First-principles data

crystal, symmetry, case, measured, method, remark, calculated Eg [eV]
GeS₂-II, -, -, GeS2 (amorphous): optical gap = 3.15 eV, r2SCAN+rVV10, -, 2.8
BiO₃Tl₃, Cm, -, -, DD-r2SCANH with spin-orbit coupling, -, 1.4
F₆MgPd, R3̄, -, -, r2SCAN, -, 2.5
Ga₂SiZr₅, I4/mcm, -, -, r2SCAN, -, 0.0
GaO₆SbZr, P312, -, -, HSE06, -, 5.1
PScSe, Pnma, -, -, HSE06, -, 0.0
Y6Ag4Hg3O14, P63/m, -, -, HSE06, -, 3.9
Be₂Ru₂Sm, Fddd, spin polarisation off, -, r2SCAN, 4f levels left out, 0.0
Cl₆Li₂Pd, P1̄, -, -, HSE06+D3, -, 2.6
CaF₃OY, P4/nmm, -, -, HSE06, -, 6.5
CuLuOSe, P4/nmm, -, -, r2SCAN+rVV10, -, 1.6
CsLaSe₂, R3̄m, -, -, HSE06, -, 2.9
CaH₂O₂, P3̄m1, -, -, DD-r2SCANH, -, 8.4
B₂Ga₃Mo₂, Cmmm, -, -, r2SCAN+rVV10, -, 0.0
Ir₂Se₄Zn, C2/m, -, -, HSE06, -, 0.6
rhombohedral ClOY, -, -, -, HSE06, -, 5.8
Ge₅Ir₃Si₂, I4/mmm, -, -, r2SCAN, -, 0.0
Mg14ZnO15, I4/m, -, -, an optimally tuned hybrid with spin-orbit coupling, -, 7.8
PdPb2, I4/mcm, -, "band gap = 0 eV (a metal, no gap)", r2SCAN+rVV10, -, 0.0
CSi, Pnnm, -, CSi (phase not stated): band gap = 3.26 eV, HSE06, -, 3.2
B2 ClTl, -, -, "band gap = 3.25 eV (CsCl structure, 4.2 K, indirect, X6+ to R6-)", an optimally tuned hybrid with spin-orbit coupling, -, 2.9
B₂Ir₃Th, P6/mmm, -, "band gap = 0 eV (hP6 (CaCu5 type), a metal, no gap)", r2SCAN+rVV10, -, 0.0
Br₆Tl₂Zr, P4/mnc, -, -, DD-r2SCANH with spin-orbit coupling, -, 4.3
P₂ScTb, R3̄m, -, -, r2SCAN, 4f levels left out, 0.0